How well do first-principles methods describe K2LaCl5 (Pnma)?

Volume
- calculated, r2SCAN+rVV10: 27.4 Å³/atom
- lab: 28.29 Å³/atom (293 K, diffraction)

Density
- calculated, r2SCAN+rVV10: 2.99 g/cm³
- lab: 2.89 g/cm³ (Y2HfS5 type)